First-principles data

| crystal | symmetry | system | functional | theoretical VBM–CBM gap [eV] | experiment |
|---|---|---|---|---|---|
| MgSnN₂ | R3m, No. 160 | keeping the MgGeN₂ lattice | HSEsol | 1.25 | unstrained MgSnN2 (alloy, Fm-3m): band gap = 2.3 eV |
| Pt₄AgAuIn₂ | P4/mmm, No. 123 | - | DFT-PBEsol | 0.00 | - |
| HfZrCl8 | P2 | - | DFT (LDA) | 3.26 | - |
| ZrMoS4 | Cm | on the lattice of TiMoS4 | r²SCAN+rVV10 | 0.00 | - |
| TaMoSe₂S₂ | - | 2D form | DFT-PBEsol | 0.00 | - |
| ZrVO₄ | Pmc2₁, No. 26 | NM calculation | rev-vdW-DF2+U | 0.00 | - |
| Cu₂InGaO₄ | P3̄m1, No. 164 | +1% strain applied along the [0001] axis | GW (G0W0 from PBE) | 1.54 | - |
| CdHgZn₂S₄ | P3m1, No. 156 | - | GW (G0W0 from PBE) | 1.48 | - |
| demicheleite-(Cl) (BiSCl) | Pnma, No. 62 | -4.5% strain applied along the [010] axis | HSE06@PBE | 2.60 | unstrained BiSCl (SbSI type, Pnma): band gap = 1.89 eV |
| RbLiMgF₄ | P4/mmm, No. 123 | - | LAK | 6.19 | - |
| Ga4SeS3 | - | sheet, -0.8% uniaxial strain in its plane, at right angles to a shortest lattice vector | DFT (LDA) | 2.44 | - |
| Hf₂TaNbC₄ | Imma, No. 74 | ordering with Imma symmetry, 46% of pairs unlike | WC | 0.00 | - |
| CsVAs2Te7 | C2 | - | hybrid DFT (HSE06) | 0.62 | - |
| ordered MoSe₀.₅Te₁.₅ | P3m1, No. 156 | ε_biax = +1.5% in the (0001) plane, all other strains zero | hybrid DFT (HSE06) | 0.82 | - |
| ordered WS₁.₂₅Se₀.₇₅ | Cm, No. 8 | ordering with Cm symmetry, 45% of pairs unlike | DFT-PBE | 0.85 | - |
| CdCr₂S₄ thiospinel | - | biaxially strained by +1% in the (001) plane | DFT-PBE | 0.52 | unstrained CdCr2S4 (spinel, Fd-3m): optical gap = 1.6 eV (300 K, approximate) |